{"compound": "D03 Fe3Ga", "space_group": "Fm-3m", "system": "under 2 GPa", "measured": "Fe3Ga (Fm-3m) at ambient pressure: ordered moment 1.7 μB (for Fe)", "method": "WC", "near-Fermi-level density of states (DOS, window half-width ≈ 0.2 eV) [states/eV per atom]": 0.970, "average Fermi velocity [10⁵ m/s]": 2.436, "spin polarisation near the Fermi level [%]": -45.49, "maximum atom-resolved spin moment [μ_B]": 2.428}
{"compound": "Au1 Ca2 Ga3", "space_group": "Cm", "method": "MACE-MPA-0 (machine-learned potential)", "G_Hill [GPa]": 28.42, "Young's modulus (Voigt–Reuss–Hill average) [GPa]": 71.39, "Voigt-Reuss-Hill Poisson ratio ν_VRH": 0.256, "speed of sound (longitudinal, polycrystalline) [km s⁻¹]": 3.755, "vt (polycrystal) [km s⁻¹]": 2.151, "elastic Debye temperature θD [K]": 254.2}
{"compound": "Zn5S4Te", "space_group": "Imm2", "method": "Stillinger-Weber (force field)", "G_Hill [GPa]": 31.17, "Young's modulus (Voigt–Reuss–Hill average) [GPa]": 83.80, "highest Γ-point phonon frequency of the simulation cell [cm^-1]": 457.2, "Voigt-Reuss-Hill Poisson ratio ν_VRH": 0.344, "speed of sound (longitudinal, polycrystalline) [km s⁻¹]": 5.422, "vt (polycrystal) [km s⁻¹]": 2.644}
{"compound": "Se6 Te1 Zr2", "space_group": "C2/m", "method": "OFR2", "average electron effective mass [m_e]": 0.49}
{"compound": "Hf1 Ir1 Ru1 Si2", "space_group": "I-4m2", "method": "PBEsol+DMFT", "maximum long-time d-shell magnetic moment in the paramagnetic phase [μ_B]": 0.055, "max. instantaneous d moment [μ_B]": 1.394, "quasiparticle mass enhancement factor m*/mb": 1.034}
{"compound": "PbCdS2", "space_group": "R-3m", "method": "HSE06", "theoretical energy gap [eV]": 1.5}
{"compound": "Au1 Ga1 Se3 Zn1", "space_group": "Cm", "method": "r²SCAN", "volume per atom [Å3/atom]": 24}
{"compound": "Cr1 Ni1 O3", "space_group": "R-3", "method": "PBEsol", "lowest q = 0 optical phonon frequency ν_opt (minus sign if imaginary) [cm^-1]": 174.4}
{"compound": "Cu2 Se4 Sn1 Zn1", "space_group": "I-42m", "system": "-2% (110) biaxial strain", "measured": "unstrained Cu2 Se4 Sn1 Zn1 (I-4): highest zone-centre phonon 236 cm⁻¹ (powder, Raman)", "method": "r²SCAN", "remark": "without LO-TO splitting", "highest-frequency Γ mode without LO–TO splitting [cm^-1]": 234}
{"compound": "ordered Sn0.4Si0.6", "space_group": "Imm2", "system": "under 1.5 GPa", "method": "r²SCAN", "lowest q = 0 optical phonon frequency ν_opt (minus sign if imaginary) [cm^-1]": 41.29}
{"compound": "Al1 Ga1 Po4 Sr1", "space_group": "I222", "method": "PET-MAD-S 1.6 (machine-learned potential)", "bulk modulus K [GPa]": 25}
{"compound": "Na2 Sn1 Te4 Zn1", "space_group": "I-4", "method": "HISS+SOC", "volume per atom [Å3/atom]": 36}
{"compound": "Ba1 Pt1 Sr1", "space_group": "I4mm", "method": "HSE06", "remark": "doubtful", "average Fermi velocity [10⁵ m/s]": 3.599}
{"compound": "Al1 B2 In1 N4", "space_group": "Pm", "method": "DD-RSH-CAM", "theoretical Eg (direct) [eV]": 3.916}
{"compound": "Ba1 Cl1 La1 O2", "space_group": "P4mm", "method": "PET-MAD-S 1.6+D3(BJ) (machine-learned potential)", "single-crystal elastic constant C44 [GPa]": 6.57, "Voigt-Reuss-Hill Poisson ratio ν_VRH": 0.347}
{"compound": "HfIrCu", "space_group": "Cmcm", "method": "PET-OMAD-S (machine-learned potential)", "bulk modulus K [GPa]": 190}